{"compound": "3R-MoTe₂", "system": "two-dimensional crystal, 1L", "method": "r²SCAN+rVV10", "CBM depth below vacuum [eV]": 3.90, "experimental value": "MoTe2 (P63/mmc): electron affinity 4.14 eV (film, 5.6 nm, UPS valence edge combined with the Tauc gap)"}
{"compound": "Sb₄Se₃Te₃", "space_group": "Cm", "system": "two-dimensional crystal, 1L", "method": "r²SCAN+rVV10", "remark": "doubtful", "CBM depth below vacuum [eV]": 4.62}
{"compound": "cubic PbF₂(111) surface", "system": "film thickness 10.2 Å", "method": "r2SCAN", "CBM depth below vacuum [eV]": 2.15}
{"compound": "SrCa2F6", "space_group": "P-3m1", "system": "(10-10) surface, 6.8 Å film", "method": "PW91", "CBM depth below vacuum [eV]": 0.89}
{"compound": "WSSe", "space_group": "P-3m1", "system": "sheet, 2 layers", "method": "HSE06", "CBM depth below vacuum [eV]": 4.12}
{"compound": "wurtzite InN(11-20) surface", "space_group": "P6₃mc", "system": "film thickness 7.1 Å", "method": "revPBE+D3(BJ)", "CBM depth below vacuum [eV]": 4.67, "experimental value": "InN (P63mc): electron affinity 5.8 eV"}
{"compound": "TiHfO₄(010) surface", "space_group": "P2₁/m", "system": "film thickness 7.3 Å", "method": "PBE", "CBM depth below vacuum [eV]": 3.92}
{"compound": "wurtzite InSb(10-10) surface", "space_group": "P6₃mc", "system": "film thickness 11.9 Å", "method": "LDA", "CBM depth below vacuum [eV]": 4.22, "experimental value": "InSb (F-43m): electron affinity 4.59 eV"}
{"compound": "wurtzite AlAs(11-20) surface", "system": "film thickness 10.0 Å", "method": "PBEsol+D3(BJ)", "CBM depth below vacuum [eV]": 3.84, "experimental value": "AlAs (F-43m): electron affinity 3.5 eV (300 K)"}
{"compound": "Mg3Zn2O5", "space_group": "C2/m", "system": "(100) surface, 17.1 Å film", "method": "LDA", "CBM depth below vacuum [eV]": 4.19}
{"compound": "GaInSSe", "space_group": "P3m1", "system": "two-dimensional crystal, thickness of 4 layers", "method": "LDA", "remark": "doubtful", "CBM depth below vacuum [eV]": 5.55}
{"compound": "Li₄NCl(11-20) surface", "space_group": "R-3m", "system": "film thickness 3.6 Å", "method": "r2SCAN", "CBM depth below vacuum [eV]": 1.65}
{"compound": "Pd₂TeSe₃", "space_group": "P2₁", "system": "two-dimensional crystal, 1L", "method": "optB88-vdW", "remark": "doubtful", "CBM depth below vacuum [eV]": 4.03}
{"compound": "InTe", "space_group": "P63/mmc", "system": "sheet, 3 layers", "method": "HSE06@PBE", "CBM depth below vacuum [eV]": 4.01}
{"compound": "Al₃YN₄(11-20) surface", "space_group": "P3m1", "system": "film thickness 8.2 Å", "method": "PBE", "CBM depth below vacuum [eV]": 2.36}
{"compound": "LiNbO3", "system": "(0001) film, about 9 Å thick, with H for the outermost Li", "method": "HSE06@PBE", "CBM depth below vacuum [eV]": 3.78}
{"compound": "γ-TeO₂(010) surface", "system": "film thickness 5.1 Å", "method": "PBE", "CBM depth below vacuum [eV]": 2.85}
{"compound": "InBi₂SbTe₃Se₃", "space_group": "Cm", "system": "two-dimensional crystal, 1L", "method": "PBE+D3(BJ)", "remark": "doubtful", "CBM depth below vacuum [eV]": 4.62}
{"compound": "columbite TiO₂(100) surface", "system": "film thickness 9.1 Å", "method": "PBE", "CBM depth below vacuum [eV]": 5.34, "experimental value": "TiO2 (phase not stated): electron affinity 4 eV"}
{"compound": "InScYN₃(010) surface", "space_group": "Imm2", "system": "film thickness 7.1 Å", "method": "r2SCAN", "CBM depth below vacuum [eV]": 2.35}
{"compound": "fluorite SrF₂(110) surface", "space_group": "Fm-3m", "system": "film thickness 8.0 Å", "method": "HSE06@PBE", "CBM depth below vacuum [eV]": 0.78}
{"compound": "GeSb2Se2Te2", "system": "neutral Se vacancy (6-fold site) in a sheet, 28-atom cell", "method": "PBEsol", "remark": "doubtful", "CBM depth below vacuum [eV]": 5.46}
{"compound": "Ta₂O₅(010) surface", "space_group": "Cmmm", "system": "film thickness 19.4 Å", "method": "PBE", "CBM depth below vacuum [eV]": 4.57, "experimental value": "Ta2O5 (phase not stated): electron affinity 3.3 eV"}
{"compound": "AlGaS₃(010) surface", "space_group": "C2/m", "system": "film thickness 7.2 Å", "method": "PW91", "CBM depth below vacuum [eV]": 4.12}